Crystal	Space group	System	Theory	Volume per atom [A^3/atom]	lab value
W$_{2}$Si (tungsten silicide)	Ibam, #72	-	AM05	14.2	-
SnCSi$_{6}$	P$\bar{4}$2m, #111	-	DFT (r2SCAN)	18.7	-
Ir-Au-Cd-Al compound IrAuCd$_{4}$Al$_{2}$	R3m, #160	-	SevenNet-l3i5 (machine-learned potential)	20.5	-
ordered Ge$_{0.75}$Si$_{0.25}$	C2/m, #12	-	DFT (PBE)	23.1	-
CuAu-I ordered InGaAs2	P-4m2	+3% uniaxial strain along [110]	DFT (r2SCAN)	25.8	-
Pb$_{6}$S$_{5}$Se	P$\bar{3}$m1, #164	+1.2% biaxial strain parallel to (0001)	PET-OMat-S (machine-learned potential)	27.8	-
EuAu$_{3}$AlGe$_{6}$ (europium gold aluminum germanide)	R$\bar{3}$c, #167	-	PBE+U	20.5	-
Mn-Fe-Pd-Ni compound MnFe$_{3}$PdNi$_{3}$	P4mm, #99	-	DFT (PBE)	12.2	-
ordered Ga$_{0.5}$Al$_{0.5}$Sb	P3m1, #156	-	MACE-MPA-0 (machine-learned potential)	29.8	-
Ca$_{3}$NiReSe$_{7}$ (calcium nickel rhenium selenide)	I4mm, #107	-	PET-OMAD-S (machine-learned potential)	22.6	-
Zr$_{6}$NiTe$_{2}$ (zirconium nickel telluride)	P$\bar{6}$2m, #189	-	DFT (PBEsol)	20.5	-
Fe-Pt-Ni compound Fe$_{2}$Pt$_{3}$Ni$_{3}$	P$\bar{4}$m2, #115	-	DFT (PBE)	13.1	-
RuPdGe$_{2}$ (ruthenium palladium germanide)	Pmn2$_{1}$, #31	-0.75% biaxial strain parallel to (100)	DFT (PBE)	15.5	-
GaSb (gallium antimonide)	-	-	DFT (r2SCAN)	28.8	-
ordered Sn$_{0.625}$Ge$_{0.375}$	Cm, #8	-	DFT (PBEsol)	30.0	-
marcasite-type OsP$_{2}$	-	uniaxial [100] strain of +2%	DFT-LDA	14.6	unstrained OsP2 (Pnnm): volume = 14.64 Å³/atom (diffraction)